- YbMg2Bi2 (P-3m1), +1.2% (0001) biaxial strain: PBE (remark: 4f levels left out) calculated band gap 0.22 eV [experiment: unstrained YbMg2Bi2 (P-3m1): band gap = 0.3 eV (powder, thermal gap from Arrhenius fit of intrinsic resistivity)]
- PtNi2 (I4/mmm), at the lattice parameters of PtCu2: PBE calculated band gap 0.00 eV
- Sn4Pb2Se3Te3 (P2/m), at 4 GPa: TPSS calculated band gap 0.00 eV
- ordered In0.4Ga0.4Al0.2N (I-4m2): HSE06 calculated band gap 1.99 eV
- ordered Sc0.8Al0.2N (Immm), +2.4% (010) biaxial strain: r2SCAN calculated band gap 0.55 eV
- Sr2MgReO6 (Fm-3m), shear strain of +6.75% between the [001] and [110] directions: r2SCAN calculated band gap 0.00 eV
- ZrSiC2 (P63mc), +1.2% (0001) biaxial strain: PBE calculated band gap 0.92 eV
- TiMo3 (Pm-3n): AM05 calculated band gap 0.00 eV